Simulation summary

## Y3Ni13B2 (P6/mmm), (0001)-plane biaxial strain: +1%
PBEsol results
unit-cell parameter a: 4.923 Å
unit-cell edge length c: 10.71 Å
density: 7.767 g cm⁻³
mean distance to the closest neighbouring atom: 2.305 Å
shortest B–X distance (X in the first shell): 2.019 Å
longest B–neighbour distance in the first coordination sphere: 2.019 Å
experiment: unstrained Y3Ni13B2 (P6/mmm): a = 4.952, c = 10.906 Å (1.8 K, neutron powder diffraction)